First-principles data

Fe$_{5}$B$_{2}$Si (space group I4/mcm, no. 140)
functional: AM05
magnetization M: 1.1 Bohr magnetons per atom
lab value: saturation moment per atom = 1.133 μB (tetragonal Cr5B3 type, ceramic, 5 K, SQUID magnetometry)

WMo$_{3}$N$_{2}$ (space group C2/m, no. 12), ε$_{biax}$ = +2% in the (010) plane, all other strains zero
functional: SevenNet-l3i5 (machine-learned potential)
strain energy: 15.12 meV/atom
half-trace of the in-plane stress tensor (compression negative): 9.082 GPa

lead hafnate (space group Amm2, no. 38), (100)-plane biaxial strain: -1.2%
functional: r²SCAN
mean atomic volume: 14 Å³/atom
lab value: unstrained PbHfO3 (Pbam): volume = 13.97 Å³/atom (diffraction)

CsScV$_{2}$O$_{7}$ (space group Pmc2$_{1}$, no. 26)
functional: PBE+U
magnetization M: 0.0 Bohr magnetons per atom

TaPO$_{5}$ (space group C2/c, no. 15)
functional: GGA-PBEsol
calculated E$_{gap}$: 3.6 eV

Mn$_{2}$AuZn (space group P4/mmm, no. 123), under uniaxial strain of -1% in the [110] direction
functional: SevenNet-l3i5 (machine-learned potential)
remark: doubtful: it relaxed to a cell whose proportions differ from the given one's by over 8%
mean atomic volume: 16 Å³/atom

Sn$_{2}$GePb (space group Pmm2, no. 25)
functional: SevenNet-0 (machine-learned potential)
lowest zone-center optical phonon frequency (negative if imaginary): 32.96 1/cm

CuPt-ordered In$_{2}$PAs (space group R3m, no. 160), under uniaxial strain of +1% in the [0001] direction
functional: GGA-PBE
remark: without LO-TO splitting
highest optical phonon frequency at Γ: 287 1/cm

Co2HfSi2 (space group I4/mmm), +1.6% biaxial strain in the (001) plane, other dimensions held
functional: GGA-PBEsol
density of electronic states g(E) within roughly 0.2 eV on either side of the Fermi level: 0.576 states/eV per atom
strain energy: 9.357 meV/atom
half-trace of the in-plane stress tensor (compression negative): 6.828 GPa

Ba$_{2}$ZrTe$_{4}$ (space group I4/mmm, no. 139), (001)-plane biaxial strain: -1.6%
functional: PET-OMat-S (machine-learned potential)
strain energy: 4.232 meV/atom
half-trace of the in-plane stress tensor (compression negative): -1.113 GPa

NbMoN$_{2}$ (space group P$\bar{6}$m2, no. 187)
functional: RPBE
density of electronic states g(E) within roughly 0.2 eV on either side of the Fermi level: 0.501 states/eV per atom
⟨v$_{F}$⟩: 3.620 10⁵ m/s

YTaSe4 (space group P-4m2)
functional: GGA-PBEsol
mass per unit volume: 6.859 g/cc
⟨d$_{NN}$⟩: 2.681 angstrom
lattice parameter a: 4.549 angstrom
c-axis lattice parameter: 6.853 angstrom
Se-site bond distance averaged over the first neighbor shell: 2.977 angstrom

Mn2HgSi (space group P4/mmm)
functional: r²SCAN
density of electronic states g(E) within roughly 0.2 eV on either side of the Fermi level: 0.505 states/eV per atom
⟨v$_{F}$⟩: 4.280 10⁵ m/s
spin polarization near the Fermi level: -12.57 %
largest atomic spin magnetic moment: 3.002 μ_B

CoNiSi$_{2}$As$_{2}$ (space group R3m, no. 160), sheared by +2.4% between the [1$\bar{1}$00] and [11$\bar{2}$0] axes
functional: WC
density of electronic states g(E) within roughly 0.2 eV on either side of the Fermi level: 0.450 states/eV per atom

HfNbN2 (space group P4/mmm), on the lattice of HfVN2
functional: GGA-PBE
density of electronic states g(E) within roughly 0.2 eV on either side of the Fermi level: 0.412 states/eV per atom
⟨v$_{F}$⟩: 8.648 10⁵ m/s

Hf2TiCN2 (space group I4mm), +1% biaxial strain in the (001) plane
functional: LDA (VWN)
density of electronic states g(E) within roughly 0.2 eV on either side of the Fermi level: 0.333 states/eV per atom

CuSbPCl (space group P3m1, no. 156), (0001)-plane biaxial strain: -2.25%
functional: DFT-LDA
strain energy: 6.594 meV/atom
half-trace of the in-plane stress tensor (compression negative): -2.338 GPa

manganese(II) iodide, two-dimensional crystal
functional: GGA-PBEsol
remark: not the ground state; without LO-TO splitting
highest optical phonon frequency at Γ: 194 1/cm

WMoSe$_{2}$Te$_{2}$ (space group P3m1, no. 156)
functional: DFT-LDA
calculated minimum direct band gap: 0.669 eV

Li4CaMgSi2 (space group R3m), +2% biaxial strain in the (0001) plane
functional: PBEsol+D3
remark: doubtful: the gap is so narrow that the bands may be crossed or inverted
calculated minimum direct band gap: 0.609 eV

Na$_{3}$HF$_{2}$ (space group C2/m, no. 12), under uniaxial strain of +1.6% in the [100] direction
functional: PET-OMAD-S (machine-learned potential)
strain energy: 0.669 meV/atom
uniaxial stress σ (positive in tension): 1.026 GPa

Al$_{2}$PAs (space group R3m, no. 160), at 1 GPa
functional: GGA-PBE
volumetric strain: -1.296 %

MoGeSi (space group I4mm, no. 107), under uniaxial strain of -1.5% in the [001] direction
functional: r²SCAN
calculated E$_{gap}$: 0.0 eV

1T-iridium ditelluride, (11$\bar{2}$0)-plane biaxial strain: +1.5%
functional: PBE+D3(BJ)
mean atomic volume: 24 Å³/atom
lab value: unstrained IrTe2 (C2): volume = 23.77 Å³/atom (100 K, diffraction)